Simulation summary

Within HSE, Ti2VSi3 (Amm2, #38) is found to have a K_0 of 162 GPa. Within PET-OMAD-S (machine-learned potential), Mg3S2Se (Immm) is found to have a K_0 of 74 GPa. KBaSb (F-43m, #216) was studied in GGA-PBEsol, where its K_0 equals 21 GPa. Within MACE-MPA-0 (machine-learned potential), PbSn4Te5 (R-3m) is found to have a K_0 of 38 GPa. Within PET-OMAD-S (machine-learned potential), HfTa3CN3 (Pm-3m, #221) is found to have a K_0 of 305 GPa. K2Ca2BiAs (P4mm, #99) was studied in GGA-PBEsol, where its K_0 equals 20 GPa. Within GGA-PBEsol, K3Au2I (P4/mmm) is found to have a K_0 of 17 GPa. Fr2AgInCl6 (Fm-3m, #225) was studied in GGA-PBEsol, where its K_0 equals 32 GPa. Within GGA-PBEsol, PtPd6Au (Fm-3m, #225) is found to have a K_0 of 212 GPa. V2Co3Ni (Cmmm, #65) was studied in GGA-PBEsol, where its K_0 equals 259 GPa. Within r²SCAN, Ba2RuRhGe2 (P-4m2, #115) (remark: doubtful: it relaxed to a cell whose proportions differ from the given one's by over 8%) is found to have a K_0 of 21 GPa. Within GGA-PBEsol, HfRhPdCu (Pmmm, #47) is found to have a K_0 of 202 GPa. TaNb3Pd8 (C2/m, #12) was studied in PET-MAD-S 1.6 (machine-learned potential), where its K_0 equals 190 GPa. LuAgSeTe (R-3m, #166) was studied in PET-OMat-S (machine-learned potential), where its K_0 equals 55 GPa. Within GGA-PBEsol, MgCd2ZnS4 (P-42m) is found to have a K_0 of 65 GPa. BaCdOSe (P6_3mc, #186) was studied in GGA-PBEsol, where its K_0 equals 51 GPa. Within GGA-PBEsol, CaY2InC (P4/mmm, #123) is found to have a K_0 of 68 GPa. Within HSE, YRh3Ga2 (P6/mmm, #191) is found to have a K_0 of 161 GPa. Cu2ZnI2Cl2 (Cmm2, #35) was studied in PET-OMat-S+D3(BJ) (machine-learned potential), where its K_0 equals 33 GPa. AgAl3As2Te2 (P-4m2, #115) was studied in r²SCAN, where its K_0 equals 60 GPa. NbTi3C4 (Pmmm) was studied in GGA-PBEsol, where its K_0 equals 282 GPa. Within GGA-PBEsol, Sr2AuAs (R-3m, #166) is found to have a K_0 of 31 GPa. anhydrous magnesium sulfate (F-43m, #216) was studied in GGA-PBEsol, where its K_0 equals 67 GPa. Experiment gives MgSO4 (Cmcm) a bulk modulus of 64.11 GPa (neutron powder diffraction to 6.4 GPa at room temperature). Ba6S5Te (C2/m) was studied in SevenNet-0 (machine-learned potential), where its K_0 equals 35 GPa. K5AuO2Se (P4/mmm, #123) was studied in MACE-MPA-0+D3(BJ) (machine-learned potential), where its K_0 equals 27 GPa. Mo3N2 (R-3c) was studied in PET-OMat-S (machine-learned potential), where its K_0 equals 306 GPa. ZrMnAu4 (C2/m, #12) was studied in SevenNet-l3i5 (machine-learned potential), where its K_0 equals 124 GPa. Within PET-OMAD-S (machine-learned potential), BaLaN4 (C2, #5) is found to have a K_0 of 58 GPa. Ga2AlNAs2 (Cm, #8) was studied in PET-OMat-S (machine-learned potential), where its K_0 equals 81 GPa. AlB4P3As2 (R3m, #160) was studied in PET-OMAD-S (machine-learned potential), where its K_0 equals 123 GPa. Cs2SeCl4Br2 (I4/mmm, #139) was studied in WC, where its K_0 equals 13 GPa. Within PET-OMAD-S (machine-learned potential), AgLi2AsS4 (I-42m, #121) is found to have a K_0 of 40 GPa.